| compound | symmetry | case | functional | remark | result | observed |
|---|---|---|---|---|---|---|
| triclinic CsHS2O7 | P-1 | P on the O site (P_O) (site 7 of 7), 1 in every 28 substituted | r²SCAN+rVV10 | - | substitutional energy 3.77 eV | - |
| orthorhombic BiLa3O7 | Cmcm | - | HSE06 | - | lattice parameter along the a axis 7.839 angstrom; b lattice parameter 11.16 angstrom; unit-cell edge length c 7.962 angstrom | - |
| Ti2Co3Ge | P63/mmc | (10-10) surface, 4.2 Å film | LDA | doubtful: it includes the strain energy of another functional's geometry | E_surf 2.95 J/m^2 | - |
| SmN | Fm-3m | - | HSE06 | doubtful: the run may have ended in a false, metastable or unconverged electronic or spin state | DOS near E_F (about ±0.4 eV) 1.026 states/eV per atom; spin polarization around the Fermi energy 100 %; largest local magnetic moment (spin contribution) 5.260 Bohr magnetons | ordered moment 0.035 μB (for Sm) |
| trigonal MoTaSi2C4 | P3m1 | Sc on the Mo site (Sc_Mo), 1 in every 4 substituted | SOGGA | - | substitutional energy -0.89 eV | - |
| Y5CuGa4 | P4/mmm | (101) surface, 13.7 Å film | PET-OMAD-S (machine-learned potential) | - | E_surf 1.24 J/m^2 | - |
| orthorhombic Cs4TeSeO8 | Cmmm | - | r2SCAN | doubtful: the cell and its end members may not have kept one structure | formation energy referenced to the I4/mmm phases of Cs2TeO4 and Cs2SeO4 3.365 meV atom⁻¹ | - |
| LuCuSi | P63/mmc | Ca substituting for Lu, 1 in 8 | PET-MAD-S 1.6 (machine-learned potential) | - | substitutional energy 0.90 eV | - |